Computed values

Compound & Symmetry & System & Method & Remark & Result & experiment \\
\hline
Fr2CuF5 & P4/mmm & - & HSE06 & doubtful: a reported test of magnetic order or of stability may not show what is said of it & largest local spin magnetic moment μ$_{spin}$ 1.235 μ_B & - \\
rhombohedral Ba$_{2}$BiTaO$_{6}$ & - & point defect Nb$_{Bi}$, 1 in 4 & r²SCAN & doubtful: two programs disagree under PBEsol & largest local spin magnetic moment μ$_{spin}$ 1.096 μ_B & - \\
wolframite-type NiMoO4 & P2/c & - & PBEsol & not the ground state & largest local spin magnetic moment μ$_{spin}$ 1.476 μ_B & NiMoO4 (C2/m): ordered moment 1.45 μB (for Ni, 1.5 K, neutron powder diffraction) \\
indium nickel selenide (In$_{15}$NiSe$_{16}$) & P3m1 & - & rVV10 & doubtful: the moment doesn't fit the electron count, so bands are partly filled on this k-mesh & largest local spin magnetic moment μ$_{spin}$ 0.741 μ_B & - \\
calcium cobalt fluoride (CaCoF$_{4}$) & I4$_{1}$/a & (001) facet, 10.9 Å film & HSEsol & - & largest local spin magnetic moment μ$_{spin}$ 2.675 μ_B & - \\
neptunium copper germanide (NpCu$_{2}$Ge$_{2}$) & I4/mmm & point defect Ni$_{Cu}$, 1 in 10 & PBEsol & - & largest local spin magnetic moment μ$_{spin}$ 3.541 μ_B & - \\
F2 Mn1 O6 S2 & P$\bar{3}$ & - & LDA+U & - & largest local spin magnetic moment μ$_{spin}$ 4.642 μ_B; G$_{VRH}$ 17.28 GPa; polycrystalline Young's modulus (Hill) 43.97 GPa; elastic stiffness constant C$_{11}$ 54.42 GPa; elastic stiffness constant C$_{12}$ 10.81 GPa; elastic stiffness constant C$_{13}$ 27.32 GPa & - \\
magnesium nickel fluoride (MgNiF$_{5}$) & C2/c & - & r²SCAN+rVV10 & not the ground state & largest local spin magnetic moment μ$_{spin}$ 0.891 μ_B & - \\
titanium niobium vanadium oxide (Ti$_{2}$NbVO$_{8}$) & Imm2 & - & HSE06 & - & largest local spin magnetic moment μ$_{spin}$ 1.623 μ_B & - \\
potassium lithium rhodium fluoride (KLiRhF$_{6}$) & P312 & - & PBEsol & - & largest local spin magnetic moment μ$_{spin}$ 0.589 μ_B & - \\
yttrium manganese nickel phosphide (Y$_{2}$MnNi$_{4}$P$_{3}$) & P$\bar{4}$m2 & - & HSE03 & - & largest local spin magnetic moment μ$_{spin}$ 3.971 μ_B & - \\
Ba2LaRuO6 & P-1 & Y substituting for Ba, 1 in 6 & r²SCAN+rVV10 & not the ground state; doubtful: differences from other cells or methods may come from unequal k-meshes, smearings or other settings & largest local spin magnetic moment μ$_{spin}$ 1.711 μ_B & - \\